{"formula": "rock-salt YAs", "case": "(001)-plane biaxial strain: -1.5%", "xc": "r²SCAN", "energy relative to the unstrained structure [meV atom⁻¹]": 7.549, "mean in-plane stress σ_∥ (positive = tensile) [GPa]": -3.402}
{"formula": "cubic SrF₂", "case": "under 12 GPa pressure", "xc": "GGA-PBE", "V/N [A^3/atom]": 14.7, "expt.": "SrF2 (Fm-3m) at ambient pressure: volume = 15.54 Å³/atom (diffraction)"}
{"formula": "AlBP₂", "sg": "No. 156", "xc": "GGA-PBEsol", "G_Hill [GPa]": 72.07, "Young's modulus (Voigt–Reuss–Hill average) [GPa]": 177.0, "elastic modulus C11 [GPa]": 201.5, "elastic modulus C12 [GPa]": 48.90, "elastic modulus C13 [GPa]": 46.52}
{"formula": "zinc-blende CdTe", "sg": "F-43m", "case": "-1.2% biaxial strain in the (001) plane", "xc": "Stillinger-Weber (force field)", "V/N [A^3/atom]": 33.6, "expt.": "unstrained CdTe (F-43m): volume = 34.01 Å³/atom (diffraction)"}
{"formula": "D022 NbAl₃", "case": "uniaxially strained by -1% along [110]", "xc": "GGA-PBEsol", "DOS within ~0.2 eV of E_F [states/eV per atom]": 0.132, "unscreened plasma energy averaged over polarisation directions [eV]": 1.704, "orientation-averaged ρλ product [10⁻¹⁶ Ω m²]": 68.50, "energy relative to the unstrained structure [meV atom⁻¹]": 1.565, "uniaxial normal stress (compression negative) [GPa]": -3.258}
{"formula": "ordered In₀.₇₅Al₀.₂₅P", "sg": "No. 156", "xc": "PET-OMAD-S (machine-learned potential)", "elastic modulus C44 [GPa]": 27.32, "ν_VRH": 0.299, "empirical Vickers hardness estimate [GPa]": 4.830, "polycrystalline longitudinal elastic wave velocity v_l [km s⁻¹]": 5.117, "speed of sound (shear waves, polycrystal) [km s⁻¹]": 2.738, "elastic-constant Debye temperature T_D [K]": 315.2}
{"formula": "NiAs-type ScTe", "case": "uniaxially strained by -2.4% along [0001]", "xc": "GGA-PBEsol", "V/N [A^3/atom]": 24.5}
{"formula": "Al3BN2P2", "sg": "P-4m2", "case": "+2.4% uniaxial strain along [001]", "xc": "GGA-PBEsol", "G_Hill [GPa]": 92.22, "Young's modulus (Voigt–Reuss–Hill average) [GPa]": 228.6, "elastic modulus C11 [GPa]": 295.6, "elastic modulus C12 [GPa]": 38.11, "elastic modulus C13 [GPa]": 106.2, "elastic modulus C33 [GPa]": 224.1}